Computed values

Calculations on MoGe$_{2}$ (#180) (+1.5% isotropic strain within the (0001) plane) with r2SCAN yield a total energy per atom referenced to zero strain of 6.355 meV per atom and a ⟨σ$_{∥}$⟩ (tension positive) of 4.366 GPa.
Measurements on VPt3 (phase not stated) find an ordered moment of 1 μB (for V, 1.7 K, atomically ordered). Calculations on D022 VPt3 (I4/mmm) with LDA yield an average DOS within approximately ±0.2 eV of the Fermi level of 0.948 states/eV per atom, a Fermi velocity averaged over the Fermi surface of 3.040 10⁵ m/s, a spin polarization near the Fermi level of 17.39 % and a largest single-site spin moment (m$_{max}$) of 0.335 Bohr magnetons.
Calculations on Mg$_{4}$Pt$_{2}$GaSn (#187) (+1% uniaxial deformation along [1$\bar{1}$00]) with r2SCAN yield a mean transverse normal strain of -0.338 %.
Calculations on Ti2FeAuCo2Al2 (P-4m2) (+0.75% biaxial strain in the (001) plane) with PBEsol yield a cell volume per atom of 13.1 Å^3/atom.
With TM, we obtain for CaRuPtSi$_{2}$ (#119) a cell volume per atom of 16.6 Å^3/atom.
When C6H2B2Cl2O4 (P-1) at ambient pressure is measured, the volume is 13.04 Å³/atom (100 K, diffraction). Calculations on C6H2B2Cl2O4 (P-1) (at 1 GPa) with r²SCAN+D4 yield a cell volume per atom of 11.9 Å^3/atom.
Calculations on AuHg$_{2}$GaS$_{4}$ (#121) with LDA yield an E$_{form}$ of -0.40 eV/atom.
Calculations on Ba$_{2}$Cu$_{2}$BiAs (#59) with PET-MAD-S 1.6 (machine-learned potential) yield a cell volume per atom of 27.9 Å^3/atom.
Calculations on SrRh$_{2}$Se$_{6}$ (#162) with WC yield an E$_{form}$ of -0.59 eV/atom.
With LDA, we obtain for BAlN$_{2}$ (#29) a computed smallest valence-to-conduction band gap at the same k-point of 4.517 eV.
With LDA, we obtain for AgPdNiGa (#47) (remark: doubtful) a Fermi velocity averaged over the Fermi surface of 3.681 10⁵ m/s.
Calculations on Co$_{5}$GaC$_{2}$ (#71) (+0.5% isotropic strain within the (001) plane) with HSE06 yield an average DOS within approximately ±0.4 eV of the Fermi level of 0.246 states/eV per atom, a spin polarization near the Fermi level of -4.60 % and a largest single-site spin moment (m$_{max}$) of 1.988 Bohr magnetons.